Computed values

[PET-OMat-S (machine-learned potential)] FeB-type TiSi (Pnma), +3.6% shear strain between [001] and [100]: strain-induced change in total energy = 5.988 meV per atom, τ_shear = 3.479 GPa
[SevenNet-l3i5 (machine-learned potential)] Fe7Ge (iron germanide) (Fm-3m): compression modulus = 161 GPa
[DFT (LDA)] GaAlAs2 (P3m1): enthalpy of formation = -0.38 eV per atom
[DFT-HSE06] thortveitite-type In2Si2O7, +1.6% uniaxial strain along [001]: computed bandgap = 4.74 eV
[GW (G0W0@PBE)] A15 V3Si, +1.5% uniaxial strain along [111]: computed bandgap = 0.00 eV [lab value: unstrained V3Si (Pm-3n): band gap = 0 eV (a metal, no gap)]
[DFT-r2SCAN] Ca3Cu2O4Cl2 (I4/mmm): density of electronic states g(E) within roughly 0.4 eV on either side of the Fermi level = 0.142 states/eV per atom
[optB86b-vdW+U] Ca2CrSbO6 (C2/m), spins 120° spiral: net spin moment = 0.00 μB per atom [lab value: Ca2CrSbO6 (P21/c): saturation moment per atom = 0.236 μB (powder, 5 K, magnetometry)]
[DFT-r2SCAN] PbPo (F-43m): calculated density = 6.764 g/cm^3, average distance from each atom to its closest neighbor = 3.213 Å, lattice constant a = 7.421 Å, mean distance d_avg of the 4 nearest atoms from the Pb site = 3.213 Å [lab value: PbPo (halite, Fm-3m): density = 9.6 g/cm³]